{"compound": "AlCo₂Si₂", "space_group": "P3̄m1", "system": "In incorporated on the Al sublattice, 1 in every 9 substituted", "method": "HSE06", "density of states within about 0.4 eV of the Fermi level [states/eV per atom]": 0.237}
{"compound": "Ag₂ClF₂", "space_group": "Fddd", "system": "Se incorporated on the Cl sublattice, 1 in every 6 substituted", "method": "SOGGA", "remark": "doubtful: it includes the strain energy of another functional's geometry", "substitution energy [eV]": 0.84}
{"compound": "CuIn₂S₂Se₂", "space_group": "C2", "system": "neutral Se on the Cu site, periodic cell with 35 atoms", "method": "LDA", "density of states within about 0.4 eV of the Fermi level [states/eV per atom]": 0.479}
{"compound": "Co₂IrW", "system": "(010) slab, film thickness ca. 9 Å, Miller–Bravais indices {10-10} in the hexagonal parent, Ni substitution at the outermost Ir positions", "method": "PBEsol", "density of states within about 0.2 eV of the Fermi level [states/eV per atom]": 0.994, "spin polarisation near the Fermi level [%]": -10.60, "largest spin moment on one atom [μB]": 0.588}
{"compound": "Cl₅CsPb₂ (100)", "space_group": "Immm", "system": "6.5 Å thin film", "method": "PBEsol", "ionization potential [eV]": 6.01}
{"compound": "CsSe₃Te (001)", "space_group": "P2₁/c", "system": "6.5 Å thin film", "method": "PET-OMAD-S (machine-learned potential)", "surface energy [J/m²]": 0.17}
{"compound": "Ge₂Ni₆Si", "space_group": "P6̄2m", "method": "MACE-MPA-0 (machine-learned potential)", "shear modulus (Hill average) [GPa]": 64.39, "Young's modulus (Hill average) [GPa]": 172.6, "elastic constant C11 [GPa]": 286.6, "elastic constant C12 [GPa]": 146.4, "elastic constant C13 [GPa]": 155.4, "elastic constant C33 [GPa]": 183.6}
{"compound": "Cu₂HgSSe₃Sn", "space_group": "Cm", "method": "SOGGA", "calculated band gap [eV]": 0.00}
{"compound": "FeLa₂LiO₆", "space_group": "R3̄", "system": "neutral Li self-interstitial, periodic cell with 40 atoms", "method": "r2SCAN", "remark": "not the ground state", "net spin moment of the cell [μB]": 11, "largest spin moment on one atom [μB]": 2.417}
{"compound": "CaH₄Pt (100)", "space_group": "Immm", "system": "5.8 Å thin film", "method": "HISS+SOC", "calculated smallest direct gap [eV]": 2.553}
{"compound": "TaTe4", "space_group": "C2/c", "system": "As substituting for Ta, 1 in 6", "method": "r²SCAN-L", "remark": "doubtful: it includes the strain energy of another functional's geometry", "substitution energy [eV]": 2.41}
{"compound": "B2 MnNi", "space_group": "Pm3̄m", "method": "r2SCAN", "density of states within about 0.4 eV of the Fermi level [states/eV per atom]": 0.492, "spin polarisation near the Fermi level [%]": -37.13, "largest spin moment on one atom [μB]": 3.855}
{"compound": "CoIr₃", "space_group": "R3̄m", "method": "r2SCAN", "volume [Å³ per atom]": 13.5}
{"compound": "BaPSc (100)", "space_group": "P4/nmm", "system": "10.5 Å thin film", "method": "PBEsol", "work function [eV]": 2.90}
{"compound": "Mo3Al8", "space_group": "C2/m", "system": "Au substituting for Al (site 4 of 4), 1 in 24", "method": "PBEsol", "density of states within about 0.4 eV of the Fermi level [states/eV per atom]": 0.348}
{"compound": "ordered In₀.₅Ga₀.₅S", "space_group": "I4/mcm", "system": "Hg incorporated on the Ga sublattice, 1 in every 8 substituted", "method": "SOGGA11", "density of states within about 0.4 eV of the Fermi level [states/eV per atom]": 0.185}
{"compound": "TiPtAu", "space_group": "I4mm", "system": "(110) surface, 7.1 Å film", "method": "HSE06", "density of states within about 0.2 eV of the Fermi level [states/eV per atom]": 0.493}
{"compound": "LaPd₄Sn₆ (001)", "space_group": "I4̄2m", "system": "10.0 Å thin film", "method": "HSE06", "density of states within about 0.2 eV of the Fermi level [states/eV per atom]": 0.298}
{"compound": "ordered In₀.₆Ga₀.₄As₀.₈Sb₀.₂ (010)", "space_group": "Cm", "system": "6.4 Å thin film", "method": "HISS", "ionization potential [eV]": 5.50}
{"compound": "Hf₃In₄", "space_group": "P4/mbm", "method": "vdW-DF3-opt1", "density of states within about 0.4 eV of the Fermi level [states/eV per atom]": 0.687}
{"compound": "AlCoLiTa (110)", "space_group": "F4̄3m", "system": "12.5 Å thin film", "method": "HSE06", "work function [eV]": 3.52}
{"compound": "GeTa", "space_group": "P2₁3", "method": "HSE12", "density of states within about 0.2 eV of the Fermi level [states/eV per atom]": 0.250}
{"compound": "alpha-Ga2O3", "space_group": "R-3c", "system": "(11-20) surface, 5.0 Å film", "method": "PBEsol", "surface energy [J/m²]": 1.48}
{"compound": "AlHf₃N₂", "space_group": "P6₃/mmc", "system": "neutral Hf on the Al site, periodic cell with 48 atoms", "method": "r2SCAN", "mean outward shift of the defect site's first shell of neighbours [Å]": 0.035, "largest shift of a host atom [Å]": 0.127}
{"compound": "PtZn₂Zr", "space_group": "F4̄3m", "method": "r²SCAN+SOC", "volume [Å³ per atom]": 16.1}
{"compound": "rhombohedral Cl₃Cr", "space_group": "R3̄", "lab value": "optical gap 1.76 eV (single crystal, low-temperature absorbance)", "method": "PBEsol+DMFT", "calculated band gap [eV]": 2.06}
{"compound": "21R-CSi", "space_group": "R3m", "system": "Bi incorporated on the Si sublattice (site 2 of 7), 14.3% Bi-doped", "lab value": "undoped CSi (21R, R3m): band gap 2.86 eV (4.2 K, indirect, exciton gap (exciton binding energy not added))", "method": "DD-RSH-CAM", "remark": "doubtful", "calculated widest gap near the Fermi level [eV]": 0.583}
{"compound": "MnS₆TiZr₂", "space_group": "R3", "system": "Co incorporated on the Mn sublattice, 1 in every 4 substituted", "method": "PBEsol+DMFT", "largest lasting moment of a d shell in the paramagnet [μB]": 4.043, "largest instantaneous moment of a d shell [μB]": 4.139}
{"compound": "HfO₅Y₂", "space_group": "Cmcm", "method": "PET-OMAD-S (machine-learned potential)", "volume [Å³ per atom]": 15.2}
{"compound": "B2 TiCo", "space_group": "Pm-3m", "system": "Sb substituting for Ti, 1 in 16", "method": "PET-OMat-S (machine-learned potential)", "substitution energy [eV]": 0.36}
{"compound": "Ta6Nb5", "space_group": "C2/m", "system": "(100) surface, 17.6 Å film", "method": "r2SCAN", "work function [eV]": 3.50}
{"compound": "Rh₃ScY₂", "space_group": "P4/mmm", "method": "PBEsol", "density of states within about 0.4 eV of the Fermi level [states/eV per atom]": 0.473}